[MACE-MPA-0+D3(BJ) (machine-learned potential)] GeZrO4 in Cmmm: average volume per atom = 11.4 Å³/atom; vs measured: GeZrO4 (I41/a): volume 10.41 Å³/atom (diffraction)
[PBE+D3(BJ)] Sb2Se2Te in R3m, neutral Sb-on-Se antisite defect (6-fold site), (0001)-oriented, in-plane biaxial strain of +3%, supercell size 35 atoms: mean outward displacement of first-shell atoms from the defect site = 0.030 Å, maximum host-atom displacement = 0.144 Å
[AM05] TiMo3N4 in P-6m2 (remark: doubtful: it includes the strain energy of another functional's geometry): formation enthalpy = -0.81 eV per atom
[DFT-PBE] IrCoGeSi in P21, (001) surface, d_slab = 9.6 Å: mean NN distance = 2.338 Å, height difference between the highest and lowest nuclei in the film = 8.856 Å, minimum nearest-neighbour distance = 2.246 Å
[optB88-vdW] CaZnCu4O6 in Pmm2: average volume per atom = 11.2 Å³/atom
[rev-vdW-DF2] GeBi2Se2Te2 in R3m: direction-averaged hole mass m_h (harmonic mean) = 0.234 m_e
[PET-OMat-S (machine-learned potential)] Cs2Te3 in Cc, neutral Te-site vacancy (7-fold site), supercell of 30 atoms, under cesium-rich conditions: formation energy = -0.73 eV
[DFT-PBEsol] ZnSc2O4 in Fd-3m (remark: doubtful: it includes the strain energy of another functional's geometry): formation enthalpy = -3.00 eV per atom